Calculated properties

formula & space group & case & method & remark & result & lab value \\
\hline
Bi$_{2}$Ge$_{2}$Te$_{5}$ & P3m1 & - & r²SCAN+rVV10 & - & energy of formation -0.1 eV per atom & Bi2Ge2Te5 (P-3m1): formation enthalpy -210 kJ/mol, or -0.2418 eV/atom (powder, 298 K, EMF of concentration cells) \\
TaWO$_{2}$Cl$_{5}$ & Immm & - & r²SCAN+rVV10 & - & energy of formation -1.8 eV per atom & - \\
Li8SnB & R-3m & - & DFT-PBE & - & energy of formation -0.1 eV per atom & - \\
LiLuAu2Cl6 & P-1 & - & DFT-r2SCAN & - & energy of formation -1.5 eV per atom & - \\
AgCuInGaSe$_{4}$ & I-4 & - & DFT-HSE06 & - & computed least direct gap 1.04 eV & - \\
CsAg2F7 & Cmce & - & DFT-r2SCAN & - & density 4.89 g/cm³; energy above competing phases 93 meV/atom; cohesive energy 2.79 eV/atom & - \\
Zr7Ti & P-6m2 & - & DFT-r2SCAN & - & energy of formation 0.0 eV per atom & - \\
LiIr & P-6m2 & - & DFT-r2SCAN & - & energy of formation -0.3 eV per atom & - \\
Cs$_{6}$PtBi & Fm-3m & - & DFT-r2SCAN & - & volume 94 Å³ per atom & - \\
Eu$_{2}$ScO$_{3}$Cl & P4/nmm & - & DFT-PBE & - & volume 17 Å³ per atom & - \\
LuScS$_{3}$ & Pnma & - & DFT-r2SCAN & - & shear modulus 40 GPa; Young's modulus 102 GPa & - \\
TlCr$_{2}$F$_{7}$ & C2/m & - & r²SCAN+rVV10 & - & energy of formation -2.9 eV per atom & - \\
LaMgIn & P6$_{3}$/mmc & NSP calculation & DFT-r2SCAN & - & bulk modulus 48 GPa & - \\
Rb2GdCl5 & Cmcm & - & r²SCAN+rVV10 & the magnetic order is undecided & net moment 0.9 μB per atom & - \\
LiCuFe4O8 & R3m & double counting: following, kelvin: 600 & PBEsol+DMFT at 600 K, paramagnetic & - & paramagnet's gap by DMFT 0.0 eV; paramagnet's largest lasting local moment along one axis by DMFT 4.7 μB; largest instantaneous local moment along one axis by DMFT 4.69 μB & - \\
LFP & Cmcm & - & PBEsol+U+V (U and V by linear response) & - & largest moment of an atom by PBEsol+U+V 3.44 μB & - \\
Rb$_{3}$RhH$_{4}$ & I4/mmm & - & DFT-r2SCAN & - & volume 19 Å³ per atom & - \\
GdIr$_{2}$Be$_{2}$ & I4/mmm & - & DFT-r2SCAN & - & largest atomic moment 7.07 μB; magnetisation 0.00 T; size of the spin polarisation at Fermi level 0.0 %; lead of parallel spins over the best other order -6 meV per magnetic atom & - \\
LiRe$_{4}$O$_{12}$ & I4/mmm & - & DFT-r2SCAN & - & energy of formation -1.8 eV per atom & - \\
CaTh$_{3}$O$_{6}$ & R-3m & - & DFT-r2SCAN & - & energy of formation -3.7 eV per atom & - \\
copper(III) fluoride & P6/mmm & - & DFT-r2SCAN & - & volume 14 Å³ per atom & - \\
Li3VO4 & P-43n & - & DFT-r2SCAN & - & computed band gap 3.9 eV & Li3VO4 (Pmn21): optical gap 3.87 eV (single crystal, UV-visible transmission edge) \\
CsPdPtSe$_{3}$ & C2/m & - & r²SCAN+rVV10 & - & net moment 0.0 μB per atom & - \\
Na$_{5}$CoO$_{4}$F$_{2}$ & P-1 & - & DFT-r2SCAN & - & energy of formation -1.9 eV per atom & - \\
double perovskite Sr$_{2}$InSbO$_{6}$ & - & - & DFT-HSE06 & - & computed band gap 3.6 eV & band gap 4.2 eV (powder, diffuse reflectance) \\
Cs2RbOsO6 & Fmm2 & - & DFT-r2SCAN & - & volume 20 Å³ per atom & - \\
Mg2MnH7 & P42nm & - & DFT-r2SCAN & - & volume 7 Å³ per atom & - \\
CsBeVS4 & I-4 & - & r²SCAN+rVV10 & - & density 3.05 g/cm³; cohesive energy 4.33 eV/atom & - \\
LiNi$_{2}$NbO$_{6}$ & R3 & - & DFT-r2SCAN & - & largest atomic moment 1.60 μB; magnetisation 0.00 T; lead of parallel spins over the best other order -4 meV per magnetic atom & - \\
YbPt$_{2}$ & P6/mmm & - & DFT-r2SCAN & - & net moment 0.1 μB per atom & - \\
BaMnSnP$_{2}$ & Cmcm & - & DFT-r2SCAN & - & volume 25 Å³ per atom & - \\
Dy$_{2}$SiTe & Pm & - & DFT-PBEsol & - & density 7.68 g/cm³; states at Fermi level 0.27 per eV per atom & - \\